According to SOGGA, cubic AlIr2Ti in Fm-3m, cubic (remark: without LO-TO splitting) has a top zone-centre optical mode of 323 cm-1.
According to AM05, orthorhombic CaGa2SiZn in Imm2, orthorhombic (remark: doubtful: it includes the strain energy of another functional's geometry) has an E_form of -0.35 eV atom⁻¹.
According to r2SCAN, Mg3Sc2Au2Zn in P-4m2 has a calculated electronic band gap of 0.00 eV.
According to HSE06, cubic AsRhTe in P213, cubic (remark: doubtful: it includes the strain energy of another functional's geometry) has an E_form of -0.72 eV atom⁻¹.
At the r2SCAN50 level, YCrF6 in R-3 shows a cell volume per atom of 16.5 A^3/atom.
According to rVV10, InTaO4 in C2/m (remark: doubtful: it includes the strain energy of another functional's geometry) has an E_form of -2.47 eV atom⁻¹.
In the lab, FePd3 (Pm-3m) shows a = 3.855 Å (Cu3Au type, X-ray diffraction). According to r2SCAN, L12 FePd3 has an a-axis length of 3.860 angstrom, a calculated density of 10.83 g cm⁻³ and a mean NN distance of 2.729 angstrom.
According to r2SCAN, trigonal CGe12Si3 in P3m1, trigonal has a minimum optical phonon frequency ω_min at the Γ point (imaginary modes negative) of 37.78 cm-1.
Measurements on unstrained HfO2 (P21/c) find a volume of 11.53 Å³/atom (diffraction). At the PBEsol level, HfO2 in Pca21 (-3% biaxial strain in the (001) plane) shows a cell volume per atom of 10.6 A^3/atom.
According to PBEsol, hexagonal NiSiV in P63/mmc, hexagonal has a K0 of 219 GPa.
At the r2SCAN level, monoclinic Cu2MnSSe3Sn in Cm, monoclinic shows a cell volume per atom of 22.8 A^3/atom.
According to SevenNet-l3i5 (machine-learned potential), Y4SeS3Te2 in C2 has a Voigt–Reuss–Hill shear modulus of 19.05 GPa, a Young's modulus (Voigt–Reuss–Hill average) of 49.67 GPa, a max. Γ phonon freq. (computed cell) of 297.1 cm-1, an energy of mixing ΔE_mix (reference states: Y2Se2Te and Y2S2Te, both in space group Immm) of 4.272 meV atom⁻¹, a Voigt-Reuss-Hill Poisson ratio ν_VRH of 0.303 and a vL (polycrystal) of 4.013 km/s.
In experiments on In2Se3 (R-3m), the volume is 27.85 Å³/atom (diffraction). At the r2SCAN+D3(BJ) level, monoclinic In2Se3 in Cm, monoclinic shows a cell volume per atom of 26.1 A^3/atom.
At the HSE06 level, monoclinic K3LuTe6Y2 in C2/m, monoclinic shows a calculated electronic band gap of 2.04 eV.
At the PBEsol level, monoclinic BaGaKO3 in C2/m, monoclinic shows a cell volume per atom of 18.7 A^3/atom.
At the vdW-DF-cx level, BaMgIn2 in Fm-3m shows a cell volume per atom of 29.8 A^3/atom.